Calculated properties

Ba₂CaSnTe₄ in No. 10 by DFT (LDA) -> volume per atom 35 A^3/atom
La₂Co₂AlSi in No. 99 by DFT (PBEsol) -> volume per atom 20 A^3/atom
TaRu₅Si₄ in No. 123 by SCAN+rVV10 -> volume per atom 13 A^3/atom
Sb₂S₂Se in No. 166, biaxially strained by -1.5% in the (0001) plane by r²SCAN+D3(BJ) -> volume per atom 25 A^3/atom
TlGaO₂Cl₂ in No. 15 by r²SCAN+D3(BJ) -> volume per atom 19 A^3/atom
GaAl₄As₄Bi in No. 119 by DFT (r2SCAN) -> volume per atom 24 A^3/atom
ZrTe in No. 187, uniaxial [112̄0] strain of +1.5% by LAK -> volume per atom 25 A^3/atom [experiment: unstrained ZrTe (P-6m2): volume 23.63 Å³/atom (diffraction)]
Cu2HgSnS4 in I-42m by HISS -> volume per atom 21 A^3/atom
zinc-blende SnGe, biaxially strained by -0.75% in the (110) plane by DFT (LDA) -> volume per atom 27 A^3/atom
In₅Al₂P₄As₃ in No. 160 by hybrid DFT (HSE06) -> volume per atom 25 A^3/atom
zinc-blende BP, uniaxial [001] strain of -2.4% by DFT (PBEsol) -> volume per atom 11 A^3/atom [experiment: unstrained BP (F-43m): volume 11.68 Å³/atom (diffraction)]
RbScC₂O₆ in No. 148 by r²SCAN+D3(BJ) -> volume per atom 13 A^3/atom